We ran SevenNet-0+D3(BJ) (machine-learned potential) on ZrS2I2 (space group P-1) (+1.5% biaxial strain in the (001) plane) and found that its energy relative to the unstrained structure is 1.913 meV atom⁻¹ and its avg. in-plane stress (+ = tension) is 0.696 GPa. When intermetallic Mo₄CrW₅Co₂ (space group C2/m) is calculated with r2SCAN meta-GGA, the ρ_calc is 13.67 g/cm3, the avg. NN distance r_NN is 2.604 Å, the unit-cell parameter a is 8.620 Å, the lattice parameter b is 5.053 Å, the lattice constant c is 8.699 Å and the lattice angle β of the conventional cell is 109.2 degrees. When Fr2CuCl5 (space group P4/mmm) is calculated with HSE06 hybrid DFT (remark: doubtful: the k-mesh, or the interpolation on it, may be too coarse), the largest single-site spin moment (m_max) is 0.658 Bohr magnetons. When intermetallic IrNi₃Ag₆Al₂ (space group P3m1) is calculated with DFT (PBEsol), the V/N is 14.5 A^3/atom. When C₈H₄Cl₂N₂ (space group C2/c) (at 8 gigapascals) is calculated with PET-MAD-S 1.6+D3(BJ) (machine-learned potential), the V/N is 9.1 A^3/atom. When C8H4Cl2N2 (C2/c) at ambient pressure is measured, the volume is 12.25 Å³/atom (120 K, diffraction). We ran EAM (force field) on intermetallic Co₆PdNi₅ (space group Immm) and found that its V/N is 11.4 A^3/atom. We ran r2SCAN meta-GGA on BaCa₃S₄ (barium calcium sulfide) (space group Cmmm) (P2/m ordering) and found that its calculated band-gap energy is 2.60 eV. When intermetallic Ti₅Pt₃ (space group P-4m2) is calculated with PET-MAD-S 1.6 (machine-learned potential), the minimum optical phonon frequency ω_min at the Γ point (imaginary modes negative) is 81.87 cm⁻¹.